Simulation summary

[r²SCAN] Ga3O7P (R3m): ρ = 4.81 g/cc, E_compound − E_competing phases = -2 meV/atom, cohesion energy = 5.10 eV per atom [lab value: density 4.843 g/cm³ (trigonal, calculated from X-ray cell)]
[r²SCAN] CuK2Se4Ta (Fddd): volume per atom = 29.5 Å3/atom [lab value: volume 28.92 Å³/atom (293 K, diffraction)]
[r²SCAN] SrGdCuTe3 (Cmcm): highest magnetic moment on any atom = 7.02 μ_B, saturation magnetisation μ_0M_s = 0.00 T, magnetic energy difference ΔE = E_other − EFM (lowest-energy other order) = -1 meV per magnetic atom
[r²SCAN] NaNbO2 (P-6m2): volume per atom = 11.1 Å3/atom [lab value: NaNbO2 (P63/mmc): volume 11.01 Å³/atom (diffraction)]